DFT results

Calculations on CsSrBiBr<sub>6</sub> (P312, trigonal) with optPBE-vdW (remark: without LO-TO splitting) yield a top optical phonon of 153 cm-1.
Calculations on CO<sub>2</sub> (R-3c, rhombohedral) with rVV10 (remark: without LO-TO splitting) yield a top optical phonon of 2312 cm-1. In experiments on CO2 (alpha-CO2 (cubic), Pa-3), the highest zone-centre phonon is 2344 cm⁻¹ (film, 65 K, infrared transmission spectroscopy).
With GGA-PBEsol, we obtain for Ra<sub>2</sub>LaMoO<sub>6</sub> (Fm-3m, cubic) (-1.5% (001) biaxial strain, out-of-plane dimension fixed) a calculated band gap of 0.00 eV.
Calculations on TiNbO<sub>4</sub> (I-4m2, tetragonal) (-2% [001] uniaxial strain) with r²SCAN yield a lowest optical phonon at the zone centre (negative if imaginary) of 101.6 cm⁻¹.
With vdW-DF3-opt2, we obtain for NaMg<sub>2</sub>AlS<sub>4</sub> (I-42m, tetragonal) an energy of formation of -1.45 eV/atom.
With BLYP, we obtain for C15 NbCo2 (Fd-3m) (+3% biaxial strain in the (001) plane) a volume of 13.7 Å³/atom. In the lab, unstrained NbCo2 (Fd-3m) shows a volume of 12.95 Å³/atom (diffraction).
Calculations on SrMgPt<sub>2</sub>Si<sub>2</sub> (P-3m1, trigonal) with HSE yield a calculated band gap of 0.00 eV.
With r2SCAN+rVV10, we obtain for La<sub>2</sub>NiSb (Amm2, orthorhombic) (with the lattice vectors of Sc<sub>2</sub>NiSb) a density of states within about 0.2 eV of the Fermi level of 0.674 states/eV per atom and a mean Fermi velocity of 3.939 10⁵ m/s.
With r²SCAN, we obtain for TiV2MoO6 (R3) (-1.2% biaxial strain in the (11-20) plane) (remark: doubtful: the cells may be in different spin or electronic states, so their differences needn't come from the stated change) a lowest optical phonon at the zone centre (negative if imaginary) of 161.2 cm⁻¹.
With PET-OMat-S (machine-learned potential), we obtain for In<sub>2</sub>S (Cmcm, orthorhombic) (-4.5% (001) biaxial strain, out-of-plane dimension fixed) a lowest optical phonon at the zone centre (negative if imaginary) of -31.05 cm⁻¹.
With DFT-LDA, we obtain for In<sub>3</sub>Ga<sub>3</sub>SSe<sub>5</sub> (Cm, monoclinic) a hole mass (harmonic mean over directions) of 0.193 m_e.
Calculations on hexagonal WSi<sub>2</sub> (P6<sub>2</sub>22, hexagonal) (+1% [1-100] uniaxial strain) with DFT-LDA yield a calculated band gap of 0.00 eV. Experiment gives WSi2 (hexagonal, P6222) a band gap of 0.4 eV (film, from temperature dependence of resistivity, resistivity versus temperature).
With SevenNet-l3i5 (machine-learned potential), we obtain for Zr<sub>2</sub>Ir<sub>3</sub>In<sub>2</sub> (R-3m, rhombohedral) a shear modulus (Hill average) of 35.70 GPa, a Young's modulus (Hill average) of 99.03 GPa, an elastic constant C11 of 210.5 GPa, an elastic constant C12 of 141.6 GPa, an elastic constant C13 of 101.6 GPa and an elastic constant C33 of 209.4 GPa.
Calculations on Heusler Co<sub>2</sub>MnGa (+0.8% [110] uniaxial strain) with MACE-MPA-0 (machine-learned potential) (remark: without LO-TO splitting) yield a top optical phonon of 223 cm-1. In the lab, Co2MnGa (Fm-3m) shows a highest zone-centre phonon of 260 cm⁻¹ (film, room-temperature infrared reflectance and transmittance).
With r²SCAN, we obtain for Ta7W (Cmmm) a lowest optical phonon at the zone centre (negative if imaginary) of 98.06 cm⁻¹.
Calculations on TaRhCu<sub>2</sub> (I4/mmm, tetragonal) with GGA-PBEsol yield a phonon-limited resistivity at 300 K of 36.9 μΩ cm.